DFT results

DFT (LDA) predicts that W$_{3}$MoS$_{5}$Se$_{3}$ (Pm) (at a pressure of 2 GPa) has a theoretical direct gap E$_{g}$,dir of 1.212 eV.
Measurements on Si3N4 (P63/m) find a formation enthalpy of -828 kJ/mol (powder, 298.15 K, fluorine combustion calorimetry). PBE+D3 predicts that beta-silicon nitride (remark: doubtful: it includes the strain energy of another functional's geometry) has a formation enthalpy of -1.2 eV per atom.
SevenNet-l3i5 (machine-learned potential) gives HfZr4O10 (I4/m) (+1.5% biaxial strain in the (100) plane) a V/N of 11 Å3/atom.
rVV10 predicts that Ga₄TeSeS₂ (P3m1) (remark: without LO-TO splitting) has a maximum zone-center phonon frequency (no LO-TO splitting) of 303 cm⁻¹.
In the lab, OsSi (P213) shows a = 4.729 Å (cubic) and a density of 13.71 g/cm³ (FeSi type). DFT-PBEsol predicts that B20 osmium monosilicide has a lattice parameter a of 4.749 Å, a ρ of 13.54 g cm⁻³ and a mean NN distance of 2.380 Å.
revPBE gives TaVO$_{4}$ (Cmmm) (ferromagnetic) an electronic DOS in a window of about ±0.4 eV centered on the Fermi energy of 0.473 states/eV per atom, a spin polarization near the Fermi level of 93.84 % and a maximum local spin moment of 1.647 Bohr magnetons.
LDA (VWN) gives MoReTe$_{4}$ (P$\bar{6}$m2) a magnetization M of 0.0 Bohr magnetons per atom.
DFT-PBE predicts that NbMo$_{2}$N$_{3}$ (P$\bar{6}$m2) has an electronic DOS in a window of about ±0.4 eV centered on the Fermi energy of 0.438 states/eV per atom.
DFT-PBEsol gives Cd$_{2}$Sn$_{2}$GeO$_{8}$ (C2/m) a V/N of 14 Å3/atom.
GFN1-xTB (tight binding) gives a two-dimensional crystal of titanium disulfide (TiS$_{2}$) (remark: without LO-TO splitting) a maximum zone-center phonon frequency (no LO-TO splitting) of 307 cm⁻¹.
rev-vdW-DF2 predicts that Ge4SSe2Te (Pm) (+1% uniaxial strain along [100]) has a lattice parameter a of 4.508 Å, a b-axis length of 3.904 Å, a lattice parameter c of 11.07 Å, a ρ of 5.183 g cm⁻³, a mean NN distance of 2.557 Å and a smallest first-neighbour distance of sulfur of 2.411 Å.
r2SCAN+D3(BJ) predicts that PbGeCS (P3m1) (-1.5% biaxial strain parallel to (0001), zero out-of-plane strain) (remark: doubtful) has an electronic DOS in a window of about ±0.2 eV centered on the Fermi energy of 0.082 states/eV per atom.